Calculated properties

formula & space group & system & functional & remark & theoretical minimum direct band gap [eV] & expt. \\
\hline
Mg2Zn2S3Se & P3m1 & -1.6% biaxial strain in the (0001) plane & HSE06 & - & 3.036 & - \\
cubic magnesium zinc oxide (Mg3ZnO4) & Pm-3m, no. 221 & +0.5% uniaxial deformation along [110] & WC & - & 3.060 & - \\
trigonal copper aluminum gallium oxide (Cu2AlGaO4) & P-3m1, no. 164 & - & GGA-PBEsol & - & 2.115 & - \\
antifluorite dimagnesium plumbide & - & - & r²SCAN & - & 0.652 & - \\
tetragonal magnesium lanthanum titanium oxide (MgLa2TiO6) & P4/mmm, no. 123 & with the lattice vectors of MgLa2SiO6 & GGA-PBEsol & - & 1.661 & - \\
trigonal indium aluminum nitride (InAl5N6) & P3m1, no. 156 & strained +1.8% in shear between [0001] and [11-20] & HSE06@PBE & - & 2.616 & - \\
Ga2SeS & Pmn21 & - & GW (G0W0@PBE) & - & 2.668 & - \\
alpha-caesium lead chloride & - & - & HSE06@PBE & - & 2.784 & - \\
GeSe & - & sheet & HSE06 & - & 1.266 & - \\
tetragonal barium cadmium bismuth fluoride (BaCdBiF) & P4/nmm, no. 129 & - & optB88-vdW & doubtful: the gap is so narrow that the bands may be crossed or inverted & 0.108 & - \\
cubic cesium aluminum selenide (CsAlSe2) & Fd-3m, no. 227 & - & HSE06@PBE & - & 1.492 & - \\
rhombohedral InPO3 & R3m, no. 160 & +1.5% uniaxial deformation along [11-20] & HSE06@PBE & - & 2.067 & - \\
monoclinic Sn4SSe3 & Pm, no. 6 & - & LDA & - & 0.852 & Sn4SSe3 (alloy, Pnma): band gap = 0.99 eV (77 K) \\
SnSi7 & P-4m2 & - & HSE06 & - & 0.984 & - \\
monoclinic GeSi2O6 & C2, no. 5 & strained +3% in shear between [010] and [100] & HSE06@PBE & - & 6.821 & - \\
orthorhombic mercury gallium sulfide (HgGa2S4) & Ama2, no. 40 & - & r²SCAN & - & 1.057 & HgGa2S4 (I-4): smallest direct gap = 2.85 eV (single crystal, 300 K, approximate, onset of direct transitions, Schottky barrier photosensitivity spectrum) \\